First-principles data

PBEsol+SOC predicts that cubic aluminum antimonide (uniaxial strain ∥ [001]: +1.5%) has a volume of 29.5 Å³ per atom. Experimentally, unstrained AlSb (F-43m) has a volume of 28.86 Å³/atom (diffraction).